Calculated properties

C6Nb5 in #193 by DFT (PBE) → E_form -0.17 eV/atom
SnSiO4 in Cmmm by SCAN → E_form -2.31 eV/atom
YTaO4 in P4/nbm by DFT (PBEsol) → E_form -3.32 eV/atom; vs lab value: YTaO4 (M' monoclinic, P2/c): formation enthalpy -2067 kJ/mol (powder, 298 K, oxide melt solution calorimetry with literature oxide enthalpies)
Al2O6SrTi in #123 by DFT (PBE) → E_form -2.62 eV/atom